Computed values

crystal, space group, lab value, theory, average volume per atom [Å³ per atom]
K3PdC2, P-31m, -, r2SCAN, 30.4
intermetallic YCu5Al7, "Imm2, no. 44", -, r2SCAN, 14.6
yttrium bismuth oxide (YBi3O6), "Pmn2_1, no. 31", -, r2SCAN, 16.8
NdV2O6(IO3), "Pbcm, no. 57", "volume 14.00 Å³/atom (100 K, diffraction)", r2SCAN, 14.1